{"compound": "CaGe2P2", "space_group": "R-3m", "system": "+1.6% biaxial strain in the (0001) plane, other dimensions held", "method": "r2SCAN-L", "density of states within about 0.2 eV of the Fermi level [states/eV per atom]": 0.054}
{"compound": "CoNi8", "space_group": "I4/mmm", "method": "DFT (LDA)", "net moment [μB/atom]": 0.72}
{"compound": "orthorhombic HgO", "system": "-0.8% uniaxial strain along [010]", "method": "rev-vdW-DF2", "volume [Å³/atom]": 16.6, "observed": "unstrained HgO (Pnma): volume 16.07 Å³/atom (diffraction)"}
{"compound": "Na2HgF6", "space_group": "Fm-3m", "method": "DFT (LDA)", "energy of formation [eV/atom]": -1.74}
{"compound": "CsRhSe2", "space_group": "R-3m", "method": "MACE-MPA-0 (machine-learned potential)", "energy of formation [eV/atom]": -0.65}
{"compound": "Pd2Se3", "space_group": "R-3m", "system": "at 3 GPa", "method": "mBEEF", "density of states within about 0.2 eV of the Fermi level [states/eV per atom]": 0.507}
{"compound": "AuIF6", "space_group": "Fm-3m", "method": "optB88-vdW", "mean electron mass [m_e]": 0.63}
{"compound": "palmierite-type Ba3Nb2O8", "method": "optB88-vdW", "remark": "doubtful", "hole mass (harmonic mean over directions) [m_e]": 2.005}
{"compound": "FeCoPd4Ni5", "space_group": "Cm", "system": "-3% biaxial strain in the (001) plane", "method": "DFT-PBEsol", "lattice constant a [Å]": 12.71, "lattice constant b [Å]": 3.538, "lattice constant c [Å]": 5.994, "density [g/cm³]": 10.65, "mean distance to the nearest neighbour [Å]": 2.460, "shortest distance from Co to its first shell of neighbours [Å]": 2.429}
{"compound": "Ni3AgPb2Bi", "space_group": "Cm", "method": "MACE-MPA-0 (machine-learned potential)", "lowest optical phonon at the zone centre (negative if imaginary) [cm⁻¹]": 53.25}
{"compound": "NaRuS2", "space_group": "P-3m1", "method": "DFT-r2SCAN", "bulk modulus [GPa]": 75}
{"compound": "Na4WO5", "space_group": "I4", "method": "DFT-PBEsol", "shear modulus (Hill average) [GPa]": 27.64, "Young's modulus (Hill average) [GPa]": 68.71, "elastic constant C11 [GPa]": 79.78, "elastic constant C12 [GPa]": 29.15, "elastic constant C13 [GPa]": 37.40}
{"compound": "InAl2NP2", "space_group": "P3m1", "method": "PET-OMat-S (machine-learned potential)", "remark": "without LO-TO splitting", "top optical phonon [cm-1]": 675}
{"compound": "UReB3", "space_group": "P63/mmc", "system": "+0.8% uniaxial strain along [11-20]", "method": "optB86b-vdW", "calculated band gap [eV]": 0.00}
{"compound": "Cr2Mn", "space_group": "C2/m", "system": "-3% biaxial strain in the (010) plane", "method": "PET-OMat-S (machine-learned potential)", "volume [Å³/atom]": 10.9}
{"compound": "CO2", "space_group": "P42/mnm", "system": "at 2 GPa", "method": "TASK", "calculated smallest direct gap [eV]": 9.355}
{"compound": "Fe5Zn", "space_group": "P4/mmm", "method": "BLYP", "density of states within about 0.2 eV of the Fermi level [states/eV per atom]": 0.882, "spin polarisation near the Fermi level [%]": -9.64, "largest spin moment on one atom [μB]": 2.368}
{"compound": "Fe3N", "space_group": "P6322", "system": "spins 90° spiral", "method": "WC", "calculated band gap [eV]": 0.00}
{"compound": "Sc2GeS4", "space_group": "C2/m", "method": "DFT-r2SCAN", "calculated smallest direct gap [eV]": 1.287}
{"compound": "Rh7Li", "space_group": "Fm-3m", "method": "DFT-PBEsol", "Poisson's ratio (Hill average)": 0.269, "longitudinal speed of sound in a polycrystal [km/s]": 6.182, "transverse speed of sound in a polycrystal [km/s]": 3.475, "elastic Debye temperature [K]": 486.6}
{"compound": "RhRu5", "space_group": "Cmmm", "method": "DFT-r2SCAN", "lattice constant a [Å]": 3.789, "lattice constant b [Å]": 11.33, "lattice constant c [Å]": 3.791, "density [g/cm³]": 12.41, "mean distance to the nearest neighbour [Å]": 2.663}
{"compound": "3R-GaAgO2", "method": "SevenNet-l3i5 (machine-learned potential)", "shear modulus (Hill average) [GPa]": 43.40, "Young's modulus (Hill average) [GPa]": 117.7, "elastic constant C11 [GPa]": 205.5, "elastic constant C12 [GPa]": 75.64, "elastic constant C13 [GPa]": 80.80, "elastic constant C33 [GPa]": 389.1}
{"compound": "InAl2B2As5", "space_group": "C2", "system": "Cm order with 53% unlike pairs", "method": "DFT-HSE06", "energy relative to the Cm order with 37% unlike pairs [meV/atom]": -7.412}
{"compound": "ordered Cs0.5Na0.5Br", "space_group": "P4/nmm", "method": "DFT-PBEsol", "mean electron mass [m_e]": 0.35}
{"compound": "BaLu2O4", "space_group": "Fd-3m", "method": "DFT-r2SCAN", "volume [Å³/atom]": 16.8}
{"compound": "ZnGeSe3", "space_group": "R-3", "method": "DFT-PBEsol", "remark": "doubtful: it relaxed to a cell whose proportions differ from the given one's by over 8%", "density of states within about 0.2 eV of the Fermi level [states/eV per atom]": 0.144}
{"compound": "WMo2Se6", "space_group": "P-6m2", "system": "+1.5% biaxial strain in the (0001) plane", "method": "r2SCAN+D3(BJ)", "hole mass (harmonic mean over directions) [m_e]": 0.935, "energy relative to the unstrained cell [meV/atom]": 6.240, "mean in-plane stress, positive in tension [GPa]": 3.202}
{"compound": "TeO2", "space_group": "C2/c", "system": "+4.5% shear strain between [100] and [010]", "method": "r2SCAN+rVV10", "hole mass (harmonic mean over directions) [m_e]": 0.965, "energy relative to the unstrained cell [meV/atom]": 1.779, "shear stress [GPa]": 0.826}
{"compound": "ZrSiS4", "space_group": "I41/amd", "system": "at 1 GPa", "method": "DFT-r2SCAN", "volume [Å³/atom]": 21.0}
{"compound": "Y4C3", "space_group": "I-43d", "system": "at 1.5 GPa", "method": "DFT-r2SCAN", "volume [Å³/atom]": 17.2}
{"compound": "InGa3Sb3As7", "space_group": "R3m", "system": "on the lattice of InGa3Al3As7", "method": "DFT-PBEsol", "mean distance to the nearest neighbour [Å]": 2.519, "mean distance from the Sb site to its 4 nearest neighbours [Å]": 2.699}
{"compound": "Co5Fe", "space_group": "Cmmm", "system": "on the lattice of Cu5Fe", "method": "OFR2", "density of states within about 0.2 eV of the Fermi level [states/eV per atom]": 0.852, "spin polarisation near the Fermi level [%]": -65.92, "largest spin moment on one atom [μB]": 2.817}